DFT results

Cd<sub>3</sub>SeTe<sub>2</sub> (I-4m2), external pressure of 4.5 GPa
functional: MACE-MPA-0+D3(BJ) (machine-learned potential)
atomic volume: 30.1 Å³/atom

Bi<sub>2</sub>O<sub>2</sub>Se (I4/mmm)
functional: CHGNet 0.3.0 (machine-learned potential)
atomic volume: 19.2 Å³/atom
experiment: volume 18.49 Å³/atom (diffraction)

WMoSi2C4 (P3m1)
functional: PBEsol
a: 3.091 Å
unit cell dimension c: 11.02 Å
crystal density: 6.994 g/cc
mean nearest-neighbour distance: 1.918 Å
shortest W–neighbor distance in the first coordination shell: 2.007 Å
longest center-to-vertex distance in the W coordination polyhedron: 2.098 Å

CuFeP (P-62m), at 6 GPa
functional: PBE
a: 5.932 Å
unit cell dimension c: 3.410 Å
crystal density: 7.209 g/cc
mean nearest-neighbour distance: 2.281 Å
shortest P–neighbor distance in the first coordination shell: 2.230 Å
longest center-to-vertex distance in the P coordination polyhedron: 2.491 Å

Pb6O (P-31c), -3% biaxial strain in the (0001) plane
functional: PW91
theoretical bandgap energy: 0.00 eV

TiSn<sub>3</sub>S<sub>8</sub> (R-3m), +2% [1-100] uniaxial strain, lateral dimensions fixed
functional: PBEsol
theoretical minimum vertical band gap: 0.459 eV

Mg<sub>4</sub>PdZn (C2/m), uniaxially strained by +0.5% along [010]
functional: SevenNet-l3i5 (machine-learned potential)
remark: doubtful: it relaxed to a cell whose proportions differ from the given one's by over 8%
atomic volume: 18.9 Å³/atom

PbI2, sheet
functional: LDA
theoretical bandgap energy: 2.35 eV

CsI (Fm-3m)
functional: LAK
electron effective mass m*: 0.35 m_0
experiment: CsI (CsCl type, Pm-3m): electron mass 0.96 m_e (polaron mass)

A15 Nb<sub>3</sub>Sn
functional: PET-MAD-S 1.6 (machine-learned potential)
atomic volume: 18.8 Å³/atom
experiment: volume 18.49 Å³/atom (diffraction)

Co5Cu3 (Fmm2), -1.5% biaxial strain in the (010) plane, other dimensions held
functional: PBEsol
density of electronic states g(E) within roughly 0.2 eV on either side of the Fermi level: 0.956 states/eV per atom
spin polarization near the Fermi level: -66.25 %
largest local spin magnetic moment μ<sub>spin</sub>: 1.545 μ_B
average in-plane normal stress (+ tensile, − compressive): -7.918 GPa

LaScO<sub>3</sub> (P3m1)
functional: r²SCAN
remark: doubtful: it includes the strain energy of another functional's geometry
ΔE<sub>f</sub>: -3.65 eV atom⁻¹